DFT results

open-framework elemental silicon (Si24), uniaxially strained by -0.8% along [010] | spline MEAM (force field) (remark: without LO-TO splitting) | highest-frequency Γ mode without LO–TO splitting: 648 cm-1 [experiment: unstrained Si (Fd-3m): highest zone-centre phonon 521 cm⁻¹ (at room temperature, by Raman spectroscopy)]
Pb2TiS3Se3 (P3m1) | r2SCAN+D3(BJ) (remark: without LO-TO splitting) | highest-frequency Γ mode without LO–TO splitting: 293 cm-1
Rb3MoO3F3 (R3) | optB88-vdW (remark: without LO-TO splitting) | highest-frequency Γ mode without LO–TO splitting: 871 cm-1
RbBrF2 (R-3m), -1.5% (0001) biaxial strain | vdW-DF3-opt1 (remark: without LO-TO splitting) | highest-frequency Γ mode without LO–TO splitting: 453 cm-1